First-principles data

Crystal  Symmetry  Case  Theory  Remark  Result  measured
orthorhombic RbNbO(SO$_{4}$)$_{2}$  Pnma  phosphorus dopant on a sulfur site  the study of a defect (r2SCAN, against HSE06's band edges)  -  photon energy at the acceptor emission maximum 1.88 eV; defect formation energy for a midgap Fermi level, minimized over the allowed atomic chemical potentials 1.39 eV  -
trigonal bismuth telluroiodide  P3m1  -  rev-vdW-DF2  -  formation energy -0.4 eV/atom  formation enthalpy -82.58 kJ/mol (298 K, EMF data of Aliev and Babanly 2008)
monoclinic Rb$_{2}$CdHfO$_{4}$  P2/m  -  r2SCAN  -  clamped-ion permittivity ε$_{∞}$ computed with the r2SCAN functional 3.77  -
beta-lithium nitride  P6$_{3}$/mmc  ion: Li, by: vacancy, directions: 3  r2SCAN (on a learned potential's structures, which DFT didn't relax again where its forces were small, with any size correction from that potential's own relaxations)  -  migration barrier E$_{m}$ for 3D Li diffusion by the vacancy mechanism 0.10 eV  -
IrPtSi3  Pnma  (010) surface  r2SCAN  -  electron work function 4.8 eV  -
SnO, doped with 10^18.8 cm⁻³ Na, grown at 700 °C with anion share 1  -  -  Ours   (r2SCAN)  -  log10 hole carrier concentration (cm-3) 19.38; acceptor binding energy 0.0606 eV; log10 of the compensating charge density in cm⁻³ 12.96; solid solubility as log10(atoms/cm³) 20.13; chemical potential excess over saturation -0.378 eV  -
tetragonal Li$_{2}$ZnO$_{2}$  P$\bar{4}$m2  -  DD-r2SCANH with spin-orbit coupling  -  DD-r²SCANH E$_{g}$(min. direct) − E$_{g}$(fundamental) 0.00 eV  -
monoclinic potassium dichromate  C2/c  -  r2SCAN+U  -  calculated band-gap energy 3.0 eV  -
hexagonal Lu$_{2}$Ni$_{2}$I  P6$_{3}$/mmc  -  r2SCAN+rVV10  -  formation energy -0.7 eV/atom  -
cadmium-doped GaSb with a dopant concentration of 10^19.35 cm⁻³, annealed at 450 °C after growth at 690 °C, an anion share of 0.72 and a hydrogen partial pressure of 10^−2 bar  -  -  VASP (PBEsol)  -  log10 hole carrier concentration (cm-3) 19.53; acceptor binding energy 0.0115 eV; log10 of the compensating charge density in cm⁻³ 14.71; chemical potential excess over saturation -0.467 eV  -
RaZnOTe  Cmcm  -  r2SCAN  -  magnetic moment 0.0 μB per atom  -
hexagonal potassium zirconate  P6$_{3}$/mcm  (11$\bar{2}$2) facet  r2SCAN  -  surface formation energy 0.6 J/m2  -
trigonal BeGaAsI  P$\bar{3}$m1  -  HSE06+D3  -  formation energy -0.3 eV/atom  -
β-dimolybdenum nitride  -  (001) facet  r2SCAN+rVV10  -  surface formation energy 2.3 J/m2  -
HfN on 1.8 nm HfO2 and 0.7 nm SiO2, oxygen plane with 1 N  -  -  Tsu-Esaki tunnelling with the PBEsol/HSE06 barrier and PBEsol band mass  -  log10 gate leakage -1.12 A/cm²  -
monoclinic V$_{2}$Au$_{6}$AlC  P2/m  compare: mixture  RPBE  -  RPBE equilibrium volume 16.02 A^3/atom; ΔE$_{f}$ (RPBE) -0.231 eV/atom  -
4H-BP with a thickness of 20 µm and a doping density of 3 × 10^15 cm^-3  -  -  PBEsol  -  ΔE vs. binaries 2.0 meV atom⁻¹  -
+0.5% strained surface of H$_{2}$N–Si(NH)–CH$_{2}$–Si–F dimers  -  -  PBE  -  E$_{strain}$ + E$_{steric}$ 1.16 eV per dimer  -
Ni3Sb3Te  P3m1  -  r2SCAN  -  magnetic moment 0.0 μB per atom  -
hexagonal ordered K$_{0.2}$Li$_{0.8}$NbO$_{2}$  P$\bar{6}$m2  -  r2SCAN  -  V/N 10 A^3/atom  -
orthorhombic ordered Cs$_{0.5}$Na$_{0.5}$Pd$_{2}$Ge$_{2}$  Pmc2$_{1}$  -  r2SCAN  -  ρ$_{calc}$ 6.38 g/cm³; cohesive energy (E$_{coh}$) 3.82 eV/atom; density of states at the Fermi level 0.116 per eV per atom  -
orthorhombic Tl$_{2}$CuPS$_{4}$  C222  (010) facet  r2SCAN+rVV10  -  E$_{vac}$ − E$_{VBM}$ (semilocal DFT) 3.97 eV; electron affinity (semilocal DFT) 2.85 eV  -
NaTaMoO6  Ima2  element: Na, temperature: 600, vacancies: 2  PET-MAD corrected by r2SCAN+U, by classical dynamics  an upper limit  base-10 logarithm of the sodium tracer diffusivity D* (or its upper bound) at 600 K and 2% vacancies on the Na sublattice, by MD using a DFT-corrected machine-learning potential -7.65 cm²/s; log Na-ion conductivity (or upper bound) at 600 K with 2% Na vacancies -3.07 log₁₀ of S/cm  -
hexagonal CaNi$_{2}$  P6/mmm  -  r2SCAN  -  largest atomic magnetic moment 0.08 μB; spontaneous magnetization 0.02 T; Fermi-level spin polarization magnitude 79 %; E(lowest non-FM order) − E(FM) 1 meV per magnetic atom  -
WSe$_{2}$ containing 10^19.3 Ta atoms/cm³, grown at 1100 °C and anion richness 0.75 (0 = anion-poor, 1 = anion-rich)  -  -  Ours   (r2SCAN)  in holes, at the solubility limit  log10 doping limit (cm⁻³) 21.01  -
tetragonal UMg$_{2}$Ru$_{2}$  I4/mmm  -  r2SCAN  -  largest atomic magnetic moment 1.47 μB; spontaneous magnetization 0.00 T; Fermi-level spin polarization magnitude 0.0 %; E(lowest non-FM order) − E(FM) -9 meV per magnetic atom  -
rhombohedral Na$_{2}$BaCe$_{2}$As$_{4}$  R$\bar{3}$m  (0001) facet  r2SCAN+rVV10  -  surface formation energy 0.3 J/m2  -
tetragonal lead monobromide  I4/mmm  -  r2SCAN+rVV10  -  ρ$_{calc}$ 6.75 g/cm³; energy relative to the most stable decomposition products 283 meV atom⁻¹; cohesive energy (E$_{coh}$) 2.78 eV/atom; density of states at the Fermi level 0.22 per eV per atom  -
Al(0.155% Y) with Σ5(310) grain boundaries and 60 nm grain size  -  -  PBE saddle and defect formation energies  -  solvent diffusion activation energy in the segregant-covered boundary 1.05 eV  -
trigonal LiMgCl$_{3}$  P3m1  -  r2SCAN+rVV10  -  ρ$_{calc}$ 2.14 g/cm³; cohesive energy (E$_{coh}$) 3.59 eV/atom  -
V4CuGe3  I4/mcm  (101) surface  RPBE  relaxed again to a volume 9% larger than its try's  H adsorption energy (RPBE) -0.64 eV; N adsorption energy (RPBE) -1.52 eV; RPBE adsorption energy of H relative to that of N 0.88 eV  -
orthorhombic Ba$_{3}$P$_{4}$  Fdd2  -  r2SCAN+rVV10  -  magnetic moment 0.0 μB per atom  -